DFT results

## C2HCl5 (space group Pnma)
r2SCAN+D3(BJ) results
volume: 21.2 Å³ per atom

## Pt2CuAl4 (space group I4/mmm)
DFT (LDA) results
volume: 14.6 Å³ per atom

## HfZrMoS6 (space group P-31m)
r2SCAN+D3(BJ) results
volume: 20.7 Å³ per atom

## Au2HfSSe2 (space group C2/m)
DFT-r2SCAN results
volume: 23.5 Å³ per atom

## Zr4PSe5 (space group C2/m)
DFT-PBEsol results
volume: 22.2 Å³ per atom

## C20H14F4O4 (space group P-1)
HSE06+D3(BJ) results
volume: 10.3 Å³ per atom
experimental value: volume 10.13 Å³/atom (203 K, diffraction)

## O (space group C2/m), at 3 GPa
rev-vdW-DF2 results
volume: 10.3 Å³ per atom

## Mn2AgSnS4 (space group I-42m)
DFT-PBEsol results
volume: 21.8 Å³ per atom